First-principles data

formula	space group	case	functional	remark	result	lab value
Ba2V3O9	P21	-1% biaxial strain parallel to (001)	HSE12	-	largest single-site spin moment (m_max) 0.787 μ_B; strain energy per atom 1.147 meV/atom; average in-plane stress (σxx + σyy)/2 (tensile > 0) -1.228 GPa	-
Mn3Mg2STe4	R3m	-	DFT (LDA)	not the ground state	largest single-site spin moment (m_max) 4.839 μ_B	-
TlCoCl3	P63/mmc	-2.4% biaxial strain parallel to (10-10)	DFT-HSE06	-	largest single-site spin moment (m_max) 2.695 μ_B; strain energy per atom 4.406 meV/atom; average in-plane stress (σxx + σyy)/2 (tensile > 0) -1.203 GPa	-
CdAg2VS4	I-4	-	DFT-HSE06	-	largest single-site spin moment (m_max) 1.003 μ_B	-
PbSc2RuO6	R3	-1% biaxial strain parallel to (0001)	DFT-HSE06	-	largest single-site spin moment (m_max) 1.323 μ_B; strain energy per atom 2.172 meV/atom; average in-plane stress (σxx + σyy)/2 (tensile > 0) -2.775 GPa	-
LiFeF6	R-3	shear strain of +5.4% between the [0001] and [11-20] directions	DFT-HSE06	-	largest single-site spin moment (m_max) 2.594 μ_B; strain energy per atom 1.766 meV/atom; shear stress 0.863 GPa	-
MnSiO3	R-3	-	optB88-vdW	-	largest single-site spin moment (m_max) 4.345 μ_B	-
InFeF6	P-1	-	DFT (LDA)	-	largest single-site spin moment (m_max) 3.877 μ_B	-
PtMnSe4	P2/m	-	DFT-r2SCAN	not the ground state	largest single-site spin moment (m_max) 3.480 μ_B	-
NiSc2SiO6	R-3	-	DD-r²SCANH	-	largest single-site spin moment (m_max) 1.743 μ_B	-
PbMn2I6	C2/m	-	PBEsol0	-	largest single-site spin moment (m_max) 4.705 μ_B	-
NiWO4	P2/c	+2% biaxial strain parallel to (001)	DFT-HSE06	not the ground state	largest single-site spin moment (m_max) 1.765 μ_B; strain energy per atom 7.191 meV/atom; average in-plane stress (σxx + σyy)/2 (tensile > 0) 5.250 GPa	unstrained NiWO4 (P2/c): ordered moment = 2.25 μB (single crystal, for Ni, single-crystal neutron diffraction)
Ag2MnSnS4	I-42m	-	r²SCAN+rVV10	-	largest single-site spin moment (m_max) 4.343 μ_B	-
Ba2LaRuO6	R-3	+1% uniaxial strain along [0001]	B1WC	not the ground state	largest single-site spin moment (m_max) 2.103 μ_B	unstrained Ba2LaRuO6 (P-1): ordered moment = 1.96 μB (powder, for Ru, neutron diffraction)
Sr2CoZnO2Se2	P3m1	-	DFT-PBEsol	not the ground state	largest single-site spin moment (m_max) 2.115 μ_B	-
SrMn2As2	I4/mmm	under 0.5 GPa pressure	DFT-PBEsol	-	largest single-site spin moment (m_max) 3.062 μ_B	SrMn2As2 (trigonal CaAl2Si2-type, P-3m1) at ambient pressure: ordered moment = 3.6 μB (for Mn, neutron diffraction)